Calculated properties

## Li₂MnCoP₂ (P4̄m2)
PBEsol results
density of states N(E) averaged over approximately EF ± 0.2 eV: 0.542 states/eV per atom

## beta-tin(II) selenide (Cmcm), (010)-plane biaxial strain: -0.8%
rev-vdW-DF2 results
frequency of the lowest Γ-point optical mode (negative values denote imaginary frequencies): -34.94 cm^-1

## K₂ClBr (P4/mmm)
PBE results
volume per atom: 35.1 Å³ per atom

## calcite-type scandium borate, (112̄0)-plane biaxial strain: -2%
PBE results
lattice constant a: 4.747 angstrom
lattice parameter c: 15.16 angstrom
D_calc: 3.436 g/cm³
⟨dNN⟩: 1.529 angstrom
minimum distance from B to its nearest neighbors: 1.383 angstrom
largest B–ligand distance in the first coordination shell: 1.387 angstrom
measured: unstrained ScBO3 (calcite type, R-3c): a = 4.75, c = 15.27 Å, density = 3.45 g/cm³

## LaScTa₂O₈ (Cm), +2% strain applied along the [100] axis
BLYP results
remark: doubtful
hole effective mass mh* harmonically averaged over directions: 5.001 m_e

## TbNi₈Si₃ (C2/c)
PBE results
lattice constant a: 6.302 angstrom
lattice constant b: 13.64 angstrom
lattice parameter c: 7.476 angstrom
conventional unit cell angle β: 113.6 deg
measured: a = 6.32, b = 13.699, c = 7.492 Å (Guinier powder X-ray diffraction, on the paper's own axes)

## Sc3GaO6 (R3)
PET-OMat-S (machine-learned potential) results
volume per atom: 11.5 Å³ per atom

## In₂GaPAs₂ (Imm2)
vdW-DF-C09 results
remark: without LO-TO splitting
top zone-centre optical mode: 316 cm^-1

## ZrWNbC₃ (P3m1)
PBEsol results
volume per atom: 11.2 Å³ per atom

## cubic argentous oxide
PET-MAD-S 1.6 (machine-learned potential) results
frequency of the lowest Γ-point optical mode (negative values denote imaginary frequencies): 41.96 cm^-1

## SmHfSi (I4/mmm), under an applied pressure of 4 GPa
MACE-MPA-0 (machine-learned potential) results
volume per atom: 22.0 Å³ per atom

## ScInN₂ (P3m1)
PBE results
effective mass of electrons: 0.22 m_e

## BaLi₂Se₂ (I4/mmm)
r2SCAN results
stiffness matrix element C33: 71.68 GPa
stiffness matrix element C44: 19.30 GPa
polycrystalline Poisson's ratio ν (Hill average): 0.249
longitudinal sound velocity vl (polycrystalline): 4.034 km/s
transverse wave speed cT in a polycrystalline solid: 2.331 km/s
θD from elastic constants: 269.5 K

## Au₂ZnO₄ (I4₁/amd)
r2SCAN results
heat of formation: -0.52 eV atom⁻¹

## In₃Ga₅Te₃Se₅ (P3m1), (0001)-plane biaxial strain: -3%
PBE+D3(BJ) results
E(ε) − E(0): 14.76 meV atom⁻¹
average of the two in-plane principal stresses (tension taken as positive): -2.877 GPa

## In₂GaAlO₆ (R3)
PBE results
hole effective mass mh* harmonically averaged over directions: 1.950 m_e